| crystal | space group | case | functional | remark | result | experiment |
|---|---|---|---|---|---|---|
| arsenic triselenide (As$_{2}$Se$_{3}$) | C2/m | -1.5% strain applied along the [010] axis | MACE-MPA-0+D3(BJ) (machine-learned potential) | - | volume 24.2 Å³ per atom | unstrained As2Se3 (C2/m): volume 23.13 Å³/atom (diffraction) |
| ordered K$_{1.5}$Na$_{0.5}$Se$_{2}$O$_{5}$ | Pm | - | MACE-MPA-0+D3(BJ) (machine-learned potential) | - | lowest optical phonon at the zone centre (negative if imaginary) -88.46 cm⁻¹ | - |
| LiYAuAl | F$\bar{4}$3m | - | vdW-DF | - | volume 19.3 Å³ per atom | - |
| YV$_{2}$Ge$_{2}$ | I4/mmm | - | HSE06 hybrid DFT | - | computed band gap 0.00 eV | - |
| In$_{3}$N$_{2}$P | P3m1 | +3% strain applied along the [11$\bar{2}$0] axis | SevenNet-0 (machine-learned potential) | - | energy relative to the unstrained cell 4.182 meV/atom; uniaxial stress, positive in tension 2.358 GPa | - |
| TiIr$_{7}$ | Fm$\bar{3}$m | ε$_{biax}$ = -2% in the (001) plane | HSE06 hybrid DFT | - | density of states within about 0.2 eV of the Fermi level 0.659 states/eV per atom; energy relative to the unstrained cell 24.76 meV/atom; mean in-plane stress, positive in tension -14.77 GPa | - |
| Fe$_{4}$Al$_{3}$ | I4/mmm | +4.5% strain applied along the [001] axis | r2SCAN meta-GGA | without LO-TO splitting | top optical phonon 337 cm⁻¹ | - |
| molybdenum triselenide (MoSe$_{3}$) | Imma | - | HSE06 hybrid DFT | - | volume 22.4 Å³ per atom | - |
| LaYPtRh | Amm2 | - | HSEsol | - | density of states within about 0.2 eV of the Fermi level 0.478 states/eV per atom; mean Fermi velocity 5.098 10⁵ m/s | - |
| GaAl$_{2}$N$_{3}$ | I$\bar{4}$m2 | ε$_{biax}$ = -1% in the (001) plane | HSE06@PBE | - | computed smallest direct gap 4.630 eV | GaAl2N3 (alloy, P63mc): band gap 4.87 eV (film, optical transmittance and reflectance) |
| elpasolite K$_{2}$LiAlF$_{6}$ | - | - | HSE06 hybrid DFT | - | computed smallest direct gap 10.27 eV | - |
| LiYBr$_{4}$ | C2/m | - | rVV10 | doubtful | hole mass (harmonic mean over directions) 1.120 m_e | - |
| ordered Hf$_{0.5}$Ti$_{0.5}$SnS$_{2}$Se$_{2}$ | P1 | - | rVV10 | doubtful: it relaxed to a cell whose proportions differ from the given one's by over 8% | bulk modulus 31 GPa | - |
| CuScSiTe$_{4}$ | I$\bar{4}$ | - | DFT (PBEsol) | without LO-TO splitting | top optical phonon 344 cm⁻¹ | - |
| ordered Ta$_{0.5}$Nb$_{1.5}$Ni | Fmm2 | - | BEEF-vdW | - | volume 15.8 Å³ per atom | - |
| ZnNbPt$_{2}$ | P4/mmm | - | PET-OMAD-S (machine-learned potential) | - | shear modulus (Hill average) 80.67 GPa; Young's modulus (Hill average) 213.2 GPa; elastic constant C11 311.2 GPa; elastic constant C12 111.5 GPa; elastic constant C13 169.9 GPa; elastic constant C33 266.6 GPa | - |
| SnWMoS$_{6}$ | Cm | - | HSE06 hybrid DFT | - | computed smallest direct gap 0.987 eV | - |
| Mg3Cu2In | P4/mmm | +0.75% biaxial strain in the (001) plane | DFT-LDA | - | density of states within about 0.2 eV of the Fermi level 0.298 states/eV per atom | - |
| ordered Ba$_{2}$SnSe$_{0.5}$S$_{3.5}$ | P1 | - | r2SCAN meta-GGA | - | static permittivity 13.1 | - |
| CGe$_{2}$Si$_{5}$ | P3m1 | - | DFT-LDA | - | lowest optical phonon at the zone centre (negative if imaginary) 74.46 cm⁻¹ | - |
| ScIrFeGa | F$\bar{4}$3m | - | MACE-MPA-0 (machine-learned potential) | - | shear modulus (Hill average) 68.41 GPa; Young's modulus (Hill average) 177.3 GPa; elastic constant C11 211.4 GPa; elastic constant C12 111.7 GPa; elastic constant C44 84.61 GPa; Poisson's ratio (Hill average) 0.296 | - |
| YPd2Ge2 | I4/mmm | -0.5% uniaxial strain along [100] | PET-OMat-S (machine-learned potential) | - | energy relative to the unstrained cell 0.133 meV/atom; uniaxial stress, positive in tension -0.446 GPa | - |
| SrAuSb | P-6m2 | - | DFT (PBEsol) | - | elastic constant C33 58.78 GPa; elastic constant C44 23.69 GPa; Poisson's ratio (Hill average) 0.271; longitudinal speed of sound in a polycrystal 3.360 km/s; transverse speed of sound in a polycrystal 1.883 km/s; elastic Debye temperature 207.1 K | - |
| Ag$_{2}$GeSSe$_{2}$ | Imm2 | - | PET-MAD-S 1.6 (machine-learned potential) | - | volume 24.3 Å³ per atom | - |
| BaMnSb | P4/nmm | - | HSEsol | not the ground state | lowest optical phonon at the zone centre (negative if imaginary) 62.21 cm⁻¹ | - |
| YNbGa | P4/nmm | - | PET-MAD-S 1.6 (machine-learned potential) | without LO-TO splitting | top optical phonon 205 cm⁻¹ | - |
| Y$_{2}$LiSb$_{4}$ | P$\bar{4}$m2 | - | DFT (PBEsol) | - | elastic constant C33 77.55 GPa; elastic constant C44 24.96 GPa; Poisson's ratio (Hill average) 0.289; longitudinal speed of sound in a polycrystal 3.935 km/s; transverse speed of sound in a polycrystal 2.142 km/s; elastic Debye temperature 244.4 K | - |
| LaY$_{3}$TeSe$_{3}$At$_{4}$ | Cm | - | optB86b-vdW | doubtful: it includes the strain energy of another functional's geometry | energy of mixing from La4TeSe3At4 and Y4TeSe3At4 in the Cm structure 2.054 meV/atom | - |
| PdIn | Pm$\bar{3}$m | -0.8% strain applied along the [110] axis | DFT (PBEsol) | without LO-TO splitting | top optical phonon 149 cm⁻¹ | - |
| Ta$_{2}$ZrMoP$_{4}$ | Pmm2 | - | rMS-RPBEl | doubtful: it includes the strain energy of another functional's geometry | energy of formation -0.89 eV per atom | - |
| BaTiO3 | Amm2 | +2.25% shear strain between [100] and [001] | DFT (PBEsol) | without LO-TO splitting | top optical phonon 529 cm⁻¹ | unstrained BaTiO3 (Amm2): highest zone-centre phonon 532 cm⁻¹ (Raman scattering) |
| Ba$_{2}$ScAuO$_{6}$ | Fm$\bar{3}$m | - | PET-MAD-S 1.6+D3(BJ) (machine-learned potential) | - | bulk modulus 143 GPa | - |